Computed values

With HSE06, we obtain for vysotskite (PdS) a calculated band gap of 0.88 eV. In experiments on it, the band gap is 1.6 eV. Calculations on monoclinic BaSnS₂ (space group No. 14) (geometry optimized at the r²SCAN+rVV10 level) with CAM-B3LYP yield a calculated band gap of 4.97 eV. Experimentally, it has a band gap of 2.4 eV (monoclinic). With PBE0, we obtain for CdCl2-type NiCl₂ a calculated band gap of 5.02 eV. In experiments on it, the band gap is 4.7 eV. Calculations on triclinic Tl₄Nb₂S₁₁ (space group No. 2) (geometry optimized at the r²SCAN+rVV10 level) with HSE06 with spin-orbit coupling yield a calculated band gap of 1.80 eV. Calculations on β-UO₃ with HSE06, corrected for spin-orbit coupling yield a calculated band gap of 2.93 eV. Measurements on UO3 (P21) find a band gap of 2.17 eV (experimental value quoted from Idriss). Calculations on monoclinic Sr₂CaWO₆ (space group No. 14) with r²SCAN yield a calculated band gap of 3.59 eV. In experiments on it, the band gap is 3.51 eV (double perovskite, powder, optical gap quoted from earlier work). Calculations on B1 RbI (geometry optimized at the r²SCAN+rVV10 level) with QSGW with the vertex yield a calculated band gap of 6.61 eV. Experiment gives it a band gap of 6.3 eV (NaCl structure). Calculations on rock-salt TmTe (4f states included as valence states) with r²SCAN yield a calculated band gap of 0.00 eV. As measured, it has a band gap of 0.35 eV.